Formula & Symmetry & experiment & Theory & Remark & E_form [eV per atom] \\
\hline
anticotunnite Li2S & - & Li2S (Fm-3m): formation enthalpy = -440 kJ/mol (298 K, thermochemical tables) & BEEF-vdW & - & -1.37 \\
WNi3 & P63/mmc & - & r²SCAN & - & 0.01 \\
Mg2Al2O5 & Ima2, No. 46 & - & r2SCAN+D3(BJ) & - & -3.10 \\
CaAl2S4 & R-3m, No. 166 & - & rVV10 & - & -1.50 \\
Hg2Zn5STe6 & R3m, No. 160 & - & PBEsol & - & -0.33 \\
As5P3 & P1 & - & PET-OMat-S (machine-learned potential) & doubtful: it includes the strain energy of another functional's geometry & 0.06 \\
Hf3TaBi2P2 & P3m1, No. 156 & - & LDA & - & -0.74 \\
alpha-NaAlO2 & - & NaAlO2 (Pna21): formation enthalpy = -1133.1 kJ/mol (298 K) & PBEsol+D3 & - & -2.86 \\
TlHCl & I4/mmm & - & WC & - & -0.61 \\
LaCu2Sn3 & P6/mmm, No. 191 & - & PBEsol & - & -0.24 \\
Sc3AsS2 & P-3m1 & - & r²SCAN & - & -1.98 \\
NaBaBi & P4/nmm, No. 129 & - & PET-OMat-S (machine-learned potential) & - & -0.73 \\